Computed values

According to PBEsol, Ba2Sr2Zn3F14 (P3, trigonal) has a V/N of 14.2 Å^3/atom.
According to SOGGA, HfTiTe3 (P2_1/m, monoclinic) has a V/N of 24.5 Å^3/atom.
According to PBEsol, Mn5Ni (P-62m, hexagonal) has a V/N of 10.3 Å^3/atom.
According to r2SCAN, δ-Y4Zr3O12 has a V/N of 12.9 Å^3/atom.
At the MACE-MPA-0 (machine-learned potential) level, La8N2P4BiSb (Amm2, orthorhombic) shows a V/N of 28.5 Å^3/atom.
According to PBEsol, ZnHg4SeTe4 (P1, triclinic) has a V/N of 32.0 Å^3/atom.
According to rVV10+SOC, YTiPt (P-62m, hexagonal) has a V/N of 21.0 Å^3/atom.
At the PBEsol level, AgInSeTe (R3m, rhombohedral) shows a V/N of 30.4 Å^3/atom.
At the PBEsol level, Ca2Ir2Ni (Immm, orthorhombic) shows a V/N of 19.3 Å^3/atom.
At the HSE06+D3(BJ) level, Sb2Te5 (C2/m, monoclinic) shows a V/N of 32.1 Å^3/atom.
According to HSE06, Ti2V4MoWSi4 (Cm, monoclinic) has a V/N of 13.8 Å^3/atom.
According to PBEsol, Pb4SnS4Se (Imm2, orthorhombic) has a V/N of 25.8 Å^3/atom.
At the PET-OMat-S (machine-learned potential) level, Mg3SSe2 (Immm) shows a V/N of 19.9 Å^3/atom.
At the MACE-MPA-0 (machine-learned potential) level, Co2Ni3Pt5Cu6 (P1, triclinic) shows a V/N of 13.0 Å^3/atom.
At the r2SCAN+rVV10 level, SnGeBi4Te8 (P2/m, monoclinic) shows a V/N of 33.3 Å^3/atom.
According to BEEF-vdW, Ca4InSnGe4 (P4/m, tetragonal) has a V/N of 25.3 Å^3/atom.
According to PBEsol, IrNi5 (Amm2) has a V/N of 11.2 Å^3/atom.
According to PBEsol, HfTi3Ru2 (Amm2, orthorhombic) has a V/N of 15.6 Å^3/atom.
At the SG4 level, InAlSe2 (I4/mcm, tetragonal) shows a V/N of 24.4 Å^3/atom.
According to PET-MAD-S 1.6 (machine-learned potential), Ca2Y2Au3 (R-3m, rhombohedral) has a V/N of 26.3 Å^3/atom.
At the PBEsol level, LaPd2Ga2 (P4/nmm, tetragonal) shows a V/N of 19.2 Å^3/atom.
According to HSEsol, W2Ru2Cu3Ni (Fmmm, orthorhombic) has a V/N of 12.7 Å^3/atom.
According to r2SCAN, RuH (Fm-3m) has a V/N of 7.8 Å^3/atom.
According to BLYP, Sr2Ni4Mg3Zn3 (Cmmm, orthorhombic) has a V/N of 19.5 Å^3/atom.
According to PBEsol, Sr2YScAu4Zn4 (C2/m, monoclinic) has a V/N of 21.6 Å^3/atom.
At the PET-OMat-S (machine-learned potential) level, BeHgS2 (Pmn21) shows a V/N of 19.7 Å^3/atom.
At the r2SCAN level, InGaAl2NP3 (Cm, monoclinic) shows a V/N of 19.2 Å^3/atom.
As measured, ZnPbF6 (R-3) has a volume of 13.86 Å³/atom (diffraction). At the r2SCAN level, ZnPbF6 (R-3) shows a V/N of 13.8 Å^3/atom.
At the r2SCAN level, CoNi2Zn (I4/mmm, tetragonal) shows a V/N of 11.2 Å^3/atom.
According to r2SCAN, MgNiO3 (Pnma, orthorhombic) has a V/N of 8.8 Å^3/atom.
According to PBEsol, half-Heusler LiZnAs (F-43m, cubic) has a V/N of 16.9 Å^3/atom.
At the PET-OMat-S (machine-learned potential) level, Sc2MnRh3 (Cmmm, orthorhombic) shows a V/N of 15.9 Å^3/atom.